Calculated properties

formula & space group & system & theory & remark & top zone-centre optical mode [cm^-1] & measured \\
\hline
AlB2-type ZrB2 & - & strained +4.5% in shear between [11-20] and [1-100] & SOGGA & without LO-TO splitting & 853 & - \\
PbGe2SSeTe & I4mm & on the lattice of Sn2PbSSeTe & r2SCAN & without LO-TO splitting & 269 & - \\
rhombohedral BaIrNiCu & No. 160 & - & MACE-MPA-0 (machine-learned potential) & without LO-TO splitting & 227 & - \\
Sc5GaN6 & P2/m & - & MACE-MPA-0 (machine-learned potential) & without LO-TO splitting & 640 & - \\
rhombohedral La2ScInO6 & No. 148 & - & r2SCAN & without LO-TO splitting & 675 & - \\
tetragonal AlP & No. 136 & - & PBEsol & without LO-TO splitting & 460 & - \\
tetragonal ScTa3Ag4 & No. 107 & - & r2SCAN & without LO-TO splitting & 246 & - \\
tetragonal RbScO2 & No. 122 & under 3 GPa pressure & PBEsol & without LO-TO splitting & 740 & - \\
rhombohedral CsClI6 & No. 166 & - & PBEsol & without LO-TO splitting & 190 & - \\
tetragonal GaAs & No. 136 & +1.2% (001) biaxial strain & Tersoff (force field) & without LO-TO splitting & 401 & unstrained GaAs (F-43m): highest zone-centre phonon = 267.5 cm⁻¹ (zone-centre TO phonon) \\
tetragonal Zr2Ga & No. 140 & - & MACE-MPA-0 (machine-learned potential) & without LO-TO splitting & 161 & - \\
ZnCoB & P4/nmm & - & PET-OMat-S (machine-learned potential) & without LO-TO splitting & 544 & - \\
HfAu4 & I4/m & +0.5% uniaxial strain along [001] & r2SCAN & without LO-TO splitting & 137 & - \\
LaAu4 & I4/mmm & - & PET-OMat-S (machine-learned potential) & without LO-TO splitting & 158 & - \\
orthorhombic YCoAl2 & No. 63 & - & r2SCAN & without LO-TO splitting & 357 & - \\
tetragonal Hf3Ag & No. 123 & - & PET-OMat-S (machine-learned potential) & without LO-TO splitting & 152 & - \\
tetragonal Y4Ga2O & No. 139 & - & PBEsol & without LO-TO splitting & 483 & - \\
orthorhombic AlInSbBi & No. 25 & -2.4% biaxial strain parallel to (010), zero out-of-plane strain & r2SCAN & without LO-TO splitting & 311 & - \\
monoclinic Hf2Pt2ZnHg & No. 12 & -0.8% (001) biaxial strain & SevenNet-l3i5 (machine-learned potential) & without LO-TO splitting & 197 & - \\
tetragonal CaPdGa2Ge & No. 107 & - & HSE03 & without LO-TO splitting & 234 & - \\
tetragonal TaNi & No. 129 & - & PBEsol & without LO-TO splitting & 226 & - \\
tetragonal PdCo8 & No. 139 & +1% (001) biaxial strain & SevenNet-0 (machine-learned potential) & without LO-TO splitting & 260 & - \\
orthorhombic HfSi2GeO8 & No. 35 & under 3 GPa pressure & r2SCAN & without LO-TO splitting & 923 & - \\
hexagonal NbCu & No. 194 & - & HSE06 & without LO-TO splitting & 352 & - \\